LiMg6GaO8 (P4/mmm) by DFT (PBEsol) → atomic volume 9 Å3/atom
Sc2ZrN2S2 (P-6m2) by MACE-MPA-0 (machine-learned potential) (remark: without LO-TO splitting) → ω_max(Γ) 586 cm⁻¹
Nb4Pd3P8 (P-4m2) by DFT (PBEsol) → near-Fermi-level density of states (DOS, window half-width ≈ 0.4 eV) 0.418 states/eV per atom
matlockite-type BaFCl by PET-OMat-S (machine-learned potential) → GH 18.04 GPa, polycrystalline Young's modulus (Hill) 47.12 GPa, C11 67.93 GPa, C12 22.66 GPa, C13 31.13 GPa, C33 58.01 GPa [experiment: C11 71.9 GPa (sound velocities), C12 28.2 GPa (sound velocities), C13 31.9 GPa (sound velocities), C33 65.6 GPa (sound velocities)]
Zn6Sb3As (R-3m) by DFT (PBEsol) → atomic volume 23 Å3/atom
L10 MnGa (P4/mmm), +1.5% biaxial strain in the (001) plane by MACE-MPA-0 (machine-learned potential) → atomic volume 14 Å3/atom
HfZr2SiO8 (I-4), on the lattice of HfZr2TiO8 by WC → calculated minimum direct band gap 3.981 eV
beta-trisilicon tetranitride by non-SCC DFTB (tight binding) → lowest optical phonon frequency at Γ (imaginary shown as negative) 132.5 cm⁻¹